DFT results

* SnPbTe2 (P4/nmm): PET-OMAD-S (machine-learned potential) (remark: without LO-TO splitting) highest zone-center phonon frequency 102 cm-1; vs observed: Pb0.5Sn0.5Te (alloy, cubic rocksalt, Fm-3m): highest zone-centre phonon 41.13 cm⁻¹ (300 K, inelastic neutron scattering)
* Cu2ZnHfS4 (I-4): DFT-PBEsol (remark: without LO-TO splitting) highest zone-center phonon frequency 372 cm-1
* ordered Zr0.25Ti0.75Se2 (Cmmm, #65): DFT-PBE (remark: without LO-TO splitting) highest zone-center phonon frequency 289 cm-1
* ordered AlP0.5As0.5 (R3m, #160): PET-OMat-S+D3(BJ) (machine-learned potential) (remark: without LO-TO splitting) highest zone-center phonon frequency 449 cm-1
* alpha-bismuth triborate: DFT-PBE (remark: without LO-TO splitting) highest zone-center phonon frequency 1440 cm-1; vs observed: highest zone-centre phonon 1484 cm⁻¹ (single crystal, 300 K, polarized infrared reflectivity)
* hexagonal-diamond germanium (P6_3/mmc, #194): DFT-PBEsol (remark: without LO-TO splitting) highest zone-center phonon frequency 289 cm-1; vs observed: highest zone-centre phonon 299 cm⁻¹ (4-layer polytype, powder, Raman)
* AsGa6P4Sb (Cm, #8): SevenNet-0 (machine-learned potential) (remark: without LO-TO splitting) highest zone-center phonon frequency 335 cm-1
* NiAs-type AlP (P63/mmc): DFT-PBE (remark: without LO-TO splitting) highest zone-center phonon frequency 431 cm-1
* potassium niobate (KNbO3) (Amm2, #38), -2% uniaxial strain along [100]: DFT-PBE (remark: without LO-TO splitting) highest zone-center phonon frequency 635 cm-1; vs observed: unstrained KNbO3 (orthorhombic perovskite, Amm2): highest zone-centre phonon 600 cm⁻¹ (ceramic, 300 K, Raman)
* Ag2Cl3Cs (Cmcm, #63): PET-MAD-S 1.6 (machine-learned potential) (remark: without LO-TO splitting) highest zone-center phonon frequency 237 cm-1
* cubic barium zirconate, +1.6% biaxial strain in the (110) plane: DFT-PBE (remark: without LO-TO splitting) highest zone-center phonon frequency 463 cm-1; vs observed: unstrained BaZrO3 (cubic perovskite, Pm-3m): highest zone-centre phonon 516 cm⁻¹ (single crystal, infrared reflectivity with Kramers-Kronig analysis)
* ordered K0.5Na0.5HS (Pm, #6): PET-OMat-S (machine-learned potential) (remark: without LO-TO splitting) highest zone-center phonon frequency 2577 cm-1
* AlN5Sc2Y2 (C2/m, #12): PET-OMAD-S (machine-learned potential) (remark: without LO-TO splitting) highest zone-center phonon frequency 666 cm-1
* HfMg2O6Pb (Amm2, #38): DFT (LDA) (remark: without LO-TO splitting) highest zone-center phonon frequency 884 cm-1
* ordered Ge0.75Si0.25 (P-6m2, #187): PET-OMAD-S (machine-learned potential) (remark: without LO-TO splitting) highest zone-center phonon frequency 387 cm-1
* AsBrCrLi (P3m1, #156): DFT-PBE (remark: without LO-TO splitting) highest zone-center phonon frequency 312 cm-1